Simulation summary

With PBEsol, we obtain for Ba2ZrTiO6 [P4mm] (-3% biaxial strain in the (110) plane) a softest optical mode frequency at q = 0 (negative if unstable) of -78.11 1/cm.

Calculations on MgCdF4 [Cmmm] (+3% (010) biaxial strain) with PBEsol yield a theoretical energy band gap of 3.84 eV.

Calculations on w-boron nitride (ε_[11-20] = -0.8%, uniaxial) with GLLB-SC yield a theoretical energy band gap of 7.66 eV. In experiments on unstrained BN (phase not stated), the band gap is 6.4 eV (300 K, indirect).

Calculations on MnCdSn2O6 [R3] with PBE yield a maximum local spin moment of 4.446 Bohr magnetons.

Calculations on ScVNb2O8 [C222] (with the lattice vectors of ScAlNb2O8) with MS2 yield a density of states N(E) averaged over approximately EF ± 0.4 eV of 0.203 states/eV per atom, a near-EF spin polarization of 83.04 % and a maximum local spin moment of 1.695 Bohr magnetons.

Calculations on Hg3Se2Te [P3m1] with LDA yield a volume per atom of 30.0 Å3/atom.

Calculations on Mg3CdZn2O6 [P3m1] (ε_[11-20] = +1%, uniaxial) with PBE yield a lattice parameter a of 3.342 Å, a unit cell dimension c of 16.06 Å, a density ρ of 4.375 g/cm3, an average nearest-neighbor distance of 2.011 Å, a minimum first-shell coordination distance d_min of Cd of 2.162 Å and a longest Cd–X distance (X = first-shell neighbor) of 2.268 Å.

Calculations on PbMnI4 [R-3m] (+1% (0001) biaxial strain) with r²SCAN+rVV10 yield a theoretical energy band gap of 2.16 eV.

With PBE0, we obtain for Cd2HgTe3 [P3m1] (applied [1-100]–[11-20] shear of +1.5%) a theoretical energy band gap of 1.36 eV.

Calculations on rubidium tetrafluoroborate (RbBF4) [Cmcm] with r²SCAN (remark: without LO-TO splitting) yield a highest phonon wavenumber at q = 0 (without LO–TO splitting) of 1085 1/cm.

With PBE, we obtain for NiZr [Pm-3m] a volume per atom of 16.6 Å3/atom. In experiments on NiZr (Cmcm), the volume is 16.65 Å³/atom (diffraction).

With PBEsol, we obtain for Al3P2As [P3m1] a softest optical mode frequency at q = 0 (negative if unstable) of 74.92 1/cm, a direction-averaged optical dielectric constant of 8.703, a zero-frequency electronic refractive index (directional average) of 2.950 and a ne − no of -0.001.

Calculations on Ba2ScTaO6 [P4/mmm] (on the lattice of Ba2AlTaO6) with PBE yield an average nearest-neighbor distance of 2.135 Å and a mean bond length between the Sc site and its 6 nearest neighbours of 2.049 Å.

With PET-OMat-S (machine-learned potential), we obtain for double perovskite Ba2CaOsO6 (+0.5% (111) biaxial strain) (remark: not the ground state) a volume per atom of 15.2 Å3/atom. Experiment gives unstrained Ba2CaOsO6 (Fm-3m) a volume of 14.60 Å³/atom (diffraction).

Calculations on aluminum nitride (AlN) with WC yield a volume per atom of 10.5 Å3/atom. Experiment gives it a volume of 10.43 Å³/atom (diffraction).

Calculations on AuAl [Pm-3m] with r²SCAN yield an enthalpy of formation of -0.24 eV per atom. Measurements on AuAl (phase not stated) find a formation enthalpy of -18.5 kcal/mol, or -0.401 eV/atom (298 K).

With PBE, we obtain for a nanosheet of AsSbSTe2 (isotropic in-plane strain of -2%) a conduction band minimum below the vacuum level of 3.82 eV.

Calculations on Ca2GdCo6Zn9 [P6/mmm] with PBE+U yield a volume per atom of 15.8 Å3/atom.

With SevenNet-l3i5 (machine-learned potential), we obtain for a sheet of Bi2Te3 an average in-plane Young's modulus Y2D of 15.11 N/m.

With r²SCAN, we obtain for vacancy-ordered double perovskite rubidium hexachlorostannate (ε_[110] = -3%, uniaxial) a volume per atom of 28.9 Å3/atom. When unstrained Rb2SnCl6 (Fm-3m) is measured, the volume is 28.94 Å³/atom (diffraction).

With r²SCAN+D4, we obtain for Ga2BAs3 [P3m1] (1.5 GPa) a theoretical energy band gap of 0.37 eV.

With LDA, we obtain for a sheet of ZrSnS4 (+2.4% uniaxial strain in its plane, at right angles to a shortest lattice vector, other dimensions held) a conduction band minimum below the vacuum level of 6.58 eV.

Calculations on PbZrBr6 [P312] with rev-vdW-DF2 (remark: without LO-TO splitting) yield a highest phonon wavenumber at q = 0 (without LO–TO splitting) of 209 1/cm.

Calculations on TiTa8AlC6 [P-6m2] (+2.4% (0001) biaxial strain) with PBEsol yield a density of states N(E) averaged over approximately EF ± 0.4 eV of 0.485 states/eV per atom, a maximum local spin moment of 0.001 Bohr magnetons, an E_strained − E_unstrained of 23.12 meV/atom, an avg. in-plane stress (+ = tension) of 11.52 GPa and a near-EF spin polarization of 1.48 %.

Calculations on MgHgZnS3 [P3m1] with HSE03 yield a theoretical minimum direct band gap of 1.225 eV.

With r²SCAN, we obtain for Na2Li2OTe [R3m] an effective mass of electrons of 0.33 m₀.

Calculations on LiAuTa2O6 [R3] with SevenNet-l3i5 (machine-learned potential) yield a G_Hill of 52.43 GPa, a Young's modulus E in the Hill approximation of 137.1 GPa, an elastic modulus C11 of 188.7 GPa, an elastic modulus C12 of 69.80 GPa, an elastic modulus C13 of 85.59 GPa and an elastic modulus C33 of 211.4 GPa.

Calculations on Ga3Al2P4As [Cm] (ε_[001] = +2%, uniaxial) with HSE06@PBE yield a theoretical minimum direct band gap of 2.512 eV.

Calculations on monoclinic zirconia (+2% [001] uniaxial strain, lateral dimensions fixed) with HSE06@PBE yield a theoretical energy band gap of 5.61 eV. In the lab, unstrained ZrO2 (P21/c) shows a band gap of 5.5 eV.

With r²SCAN, we obtain for CuAu-ordered Ga2AsSb a softest optical mode frequency at q = 0 (negative if unstable) of 60.76 1/cm.

With PBE, we obtain for W2Mo [I4/mmm] a density of states N(E) averaged over approximately EF ± 0.2 eV of 0.509 states/eV per atom and a mean magnitude of the group velocity on the Fermi surface of 7.350 10⁵ m/s.

With PBE, we obtain for In3PSb2 [Cmmm] (remark: doubtful: the cell's symmetry or starting geometry may have kept it from a lower structure) an enthalpy of formation of 0.08 eV per atom.